Calculated properties

V5Ge3 (space group I4/mcm) by LAK → cell parameter a 9.779 Å, cell length c 4.908 Å [measured: a = 9.55, c = 4.83 Å (W5Si3 type)]
alpha-Sr3(PO4)2 (space group R-3m, rhombohedral) by revPBE → cell parameter a 5.520 Å, cell length c 20.273 Å [measured: a = 5.378, c = 19.754 Å (diffraction)]
vacancy-ordered double perovskite Cs2SnI6 by vdW-DF3-opt2 → cell parameter a 11.555 Å [measured: a = 11.628 Å (293 K, diffraction)]
Pd2HfGa (space group Fm-3m) by r2SCAN-L → cell parameter a 6.409 Å
CoS2 (space group Pa-3, cubic) by optB88-vdW → cell parameter a 5.534 Å [measured: a = 5.529 Å (pyrite, powder X-ray diffraction)]
Heusler Ru2TiSn (space group Fm-3m) by DFT (LDA) → cell parameter a 6.175 Å
rock-salt PbSe by HSEsol → cell parameter a 6.095 Å [measured: a = 6.128 Å (powder diffraction file)]
AlB2-type ScB2 (space group P6/mmm) by B3LYP → cell parameter a 3.143 Å, cell length c 3.549 Å [measured: a = 3.146, c = 3.518 Å (hexagonal)]
P2Se5 (space group P21/c, monoclinic) by PBE+D3 → cell parameter a 6.885 Å, length of lattice vector b 19.843 Å, cell length c 5.551 Å, β angle 113.29 deg
YCl3 (space group C2/m, monoclinic) by DFT-HSE06 → cell parameter a 6.967 Å, length of lattice vector b 12.056 Å, cell length c 7.122 Å, β angle 108.27 deg [measured: a = 6.92, b = 11.94, c = 6.44 Å (diffraction, on the paper's own axes)]
Cr2AlC MAX phase (space group P63/mmc, hexagonal) by optB88-vdW → cell parameter a 2.850 Å, cell length c 12.670 Å [measured: a = 2.86, c = 12.82 Å (H phase)]
PtAs2 (space group Pa-3, cubic) by vdW-DF2 → cell parameter a 6.294 Å [measured: a = 5.94 Å (sperrylite, pyrite type, X-ray diffraction)]
β-Na2S2 by vdW-DF3-opt2 → cell parameter a 4.444 Å, cell length c 10.134 Å [measured: a = 4.494, c = 10.228 Å (X-ray rotation and powder photographs)]
Nb5Ga3 (space group I4/mcm) by DFT-PBEsol → cell parameter a 10.245 Å, cell length c 5.015 Å [measured: a = 10.306, c = 5.07 Å (W5Si3 type)]
La3Se4 (space group I-43d, cubic) by PBE0 → cell parameter a 9.063 Å [measured: a = 9.06 Å (diffraction)]
KAg2SbS4 (space group I-42m) by MS2 → cell parameter a 6.837 Å, cell length c 8.703 Å [measured: a = 6.886, c = 8.438 Å (crystal structure determination)]
Ni2ZrSn (space group Fm-3m) by MS2 → cell parameter a 6.266 Å [measured: a = 6.276 Å (diffraction)]
wurtzite ZnO (space group P63mc) by DFT-r2SCAN → cell parameter a 3.238 Å, cell length c 5.216 Å [measured: a = 3.249, c = 5.207 Å (wurtzite, 298 K, natural zincite)]
CsSbS2 (space group P21/c, monoclinic) by PBE0 → cell parameter a 7.986 Å, length of lattice vector b 9.974 Å, cell length c 7.049 Å, β angle 100.55 deg [measured: a = 7.715, c = 7.059 Å (structure determination, on the paper's own axes)]
wurtzite-derived ZnSiN2 by PBE+D3 → cell parameter a 5.240 Å, length of lattice vector b 6.255 Å, cell length c 5.034 Å [measured: a = 5.246, b = 6.28, c = 5.022 Å (powder XRD, on the paper's own axes)]
layered LiCoO2 by vdW-DF-cx → cell parameter a 2.823 Å, cell length c 13.881 Å [measured: a = 2.817, c = 14.045 Å (layered rhombohedral)]
Co2B (space group I4/mcm, tetragonal) by PBE+D3 → cell parameter a 4.912 Å, cell length c 4.201 Å [measured: a = 5.016, c = 4.22 Å (CuAl2 type, X-ray powder diffraction)]
Sr2SnSe5 (space group P21212) by DFT-r2SCAN → cell parameter a 12.166 Å, length of lattice vector b 16.719 Å, cell length c 8.691 Å [measured: a = 12.028, b = 16.541, c = 8.611 Å (293 K, diffraction, on the paper's own axes)]
NaAsSe2 (space group Pbca) by PBE+D3 → cell parameter a 5.747 Å, length of lattice vector b 23.784 Å, cell length c 11.653 Å [measured: a = 5.83, b = 24.27, c = 11.82 Å (diffraction, on the paper's own axes)]